Computed values

crystal & space group & theory & calculated energy band gap [eV] & experiment \\
\hline
Cd(SCN)$_{2}$ & Pnnm & HSE06 & 4.45 & - \\
NaBaH$_{3}$ & R$\bar{3}$c & GW (G₀W₀@r²SCAN) & 4.94 & - \\
Rh$_{2}$ZnIn & Fm$\bar{3}$m & r2SCAN & 0.00 & - \\
Li3AlAs2 & Ibam & HSE06 & 1.70 & - \\
Rb$_{2}$Pd$_{3}$Te$_{4}$ & Fddd & HSE06 & 1.04 & - \\
GaSe & P$\bar{3}$m1 & HSE06 & 1.67 & GaSe (P-6m2): band gap = 2.0 eV (300 K) \\
Tl2PbSiS4 & Cm & HSE06 & 1.79 & - \\
LiBePdBr$_{5}$ & Pm & HSE06 & 2.24 & - \\
ThH2Br2 & P-4m2 & HSE06 & 3.29 & - \\
Sn4Se3Cl2 & P-3m1 & HSE06 & 0.53 & - \\
Cu$_{2}$AlBSe$_{4}$ & I$\bar{4}$2m & HSE06 & 1.70 & - \\
YScCCl$_{2}$ & P3m1 & HSE06+D3 & 1.62 & - \\